hexagonal PaTcSn (P-62m)
functional: r2SCAN
density: 11.66 g/cm³
cohesive energy: 5.63 eV/atom
states at Fermi level: 0.927 per eV per atom

ReRuB4 (P-6m2), (10-10) surface
functional: r2SCAN
surface energy: 2.97 J/m²

monoclinic MgIn4Se7 (C2), (101) surface plane
functional: r2SCAN
ionization potential: 6.35 eV

cubic Ta3Rh3Sb4 (I-43d)
functional: HSE06
calculated least direct gap: 1.06 eV
calculated band gap with spin-orbit coupling: 0.89 eV

monoclinic Cu3AlGeS5 (Cc)
functional: r2SCAN
volume: 18.3 Å³ per atom

β-PdH
functional: r2SCAN
formation energy: -0.06 eV per atom

monoclinic K5Cu3O4 (P21)
functional: r2SCAN+U
lattice thermal conductivity along a at 300 K by the Boltzmann equation in r2SCAN+U: 0.77 W/(m K)
lattice thermal conductivity along b at 300 K by the Boltzmann equation in r2SCAN+U: 0.61 W/(m K)
lattice thermal conductivity along c at 300 K by the Boltzmann equation in r2SCAN+U: 0.71 W/(m K)
lattice thermal conductivity in its best direction at 300 K by the Boltzmann equation in r2SCAN+U: 0.77 W/(m K)
free path beyond which half of the heat is carried at 300 K by the Boltzmann equation in r2SCAN+U: 7.0 nm
mean lattice thermal conductivity with one isotope of each element at 300 K by the Boltzmann equation in r2SCAN+U: 0.69 W/(m K)

monoclinic Pb4Fe2Cr3Sb3O16 (Cm)
functional: r2SCAN+U
calculated least direct gap: 1.61 eV
calculated band gap with spin-orbit coupling: 1.49 eV

cubic MgIn3N4 (P-43m), (221) surface plane
functional: r2SCAN
surface energy: 1.44 J/m²

chalcopyrite ZnSiN2, temperature: 300
functional: r2SCAN
lattice thermal conductivity in its best direction at 300 K by the Boltzmann equation in r2SCAN: 57.72 W/(m K)
mean lattice thermal conductivity with one isotope of each element at 300 K by the Boltzmann equation in r2SCAN: 56.67 W/(m K)
share of the heat-carrying phonons' scattering that is by four-phonon collisions at 300 K by the Boltzmann equation in r2SCAN: 3.7 %
free path beyond which half of the heat is carried at 300 K by the Boltzmann equation in r2SCAN: 632.8 nm
lattice thermal conductivity along a at 300 K by the Boltzmann equation in r2SCAN: 52.35 W/(m K)
lattice thermal conductivity along b at 300 K by the Boltzmann equation in r2SCAN: 52.35 W/(m K)

Ta2NbB2 (Cmmm)
functional: r2SCAN
net magnetic moment: 0.00 μB per atom

α-Li2O
functional: r2SCAN
electronic permittivity: 2.74
lowest optical vibration: 453 cm⁻¹
highest vibration at Γ, with the longitudinal shift: 728 cm⁻¹
polar coupling factor 1/ε∞ − 1/ε0: 0.224
experiment: electronic permittivity = 2.68 (infrared reflectivity)

orthorhombic CrO2 (Pbcn)
functional: r2SCAN+U
bulk modulus: 231 GPa
experiment: CrO2 (P42/mnm): bulk modulus = 235 GPa (powder, high-pressure X-ray diffraction)

triclinic Y2Hf3O9 (P-1)
functional: r2SCAN
volume: 12.3 Å³ per atom

rhombohedral BiSn4PTe4 (R3m), (10-17) surface plane
functional: r2SCAN
surface energy: 0.28 J/m²

hexagonal NH4Ga3F9 (P63mc), (21-31) surface plane
functional: PBEsol
remark: perhaps lowered by a distortion
surface energy: 0.01 J/m²

monoclinic GeSiSe3 (C2/m)
functional: r2SCAN+rVV10
density: 4.45 g/cm³
energy above competing phases: 63 meV/atom
cohesive energy: 3.73 eV/atom

Rb2Ba2Mg7Ga4F24 (Fd-3m), (111) surface
functional: r2SCAN
remark: may be polar
surface energy: 0.59 J/m²

Sc4SiPS2 (I4/mmm)
functional: r2SCAN
phonon-limited resistivity at 300 K along the best direction in r2SCAN: 17.33 μΩ cm
ratio of the highest to the lowest resistivity by direction in r2SCAN: 1.15
phonon-limited resistivity at 77 K by Ziman's formula in r2SCAN: 1.69 μΩ cm
rise of the phonon-limited resistivity with temperature at 300 K in r2SCAN: 0.402 % per K
Drude lifetime of the electrons at 300 K in r2SCAN: 17.9 fs
plasma energy in r2SCAN: 3.80 eV

rhombohedral Li3PbSb3Te7 (R3)
functional: HSE06
calculated band gap: 0.97 eV

orthorhombic Cu2Pd3O5 (Cccm)
functional: r2SCAN+U
density: 7.42 g/cm³
energy above competing phases: 0 meV/atom

monoclinic K2NaAgAl4S8 (P21/c), (201) surface plane
functional: r2SCAN+rVV10
surface energy: 0.69 J/m²

monoclinic Cs2Rb8Cr11Te16 (Cm), (010) surface plane
functional: r2SCAN
surface energy: 0.12 J/m²

hexagonal CuCo2AuO4 (P-6m2)
functional: r2SCAN+U
shear modulus: 75 GPa
Young's modulus: 201 GPa

tetragonal BeSnSb2 (I-42d)
functional: r2SCAN's bands fitted to HSE06's (with spin-orbit coupling)
band gap of the bands used, in HSE06 with spin-orbit coupling: 0.28 eV

tetragonal ScMn2Ge2 (I4/mmm)
functional: r2SCAN
calculated band gap: 0.00 eV

trigonal NaScZr4Co4Bi4Te2 (P3m1)
functional: r2SCAN
density: 8.25 g/cm³
cohesive energy: 4.42 eV/atom

Ta2VRe2 (P4/mmm)
functional: phonons alone in PBEsol, at 300 K, with spin-orbit coupling
phonon-limited resistivity at 300 K, with spin-orbit coupling: 5.93 μΩ cm
mean free path of electrons at 300 K, with spin-orbit coupling: 28.9 nm

Cu6AgZn6 (I4/mmm)
functional: r2SCAN
formation energy: -0.09 eV per atom

tetragonal Ge3Si (P-4m2)
functional: full matrix elements in PBEsol, on HSE06's bands
hole mobility from full matrix elements: 1800 cm²/(V s)

cubic SnSF (P213)
functional: r2SCAN
net magnetic moment: 0.00 μB per atom

Ag2ZnSiTe4 (I-4), (100) surface
functional: r2SCAN
remark: perhaps lowered by a distortion
surface energy: 0.35 J/m²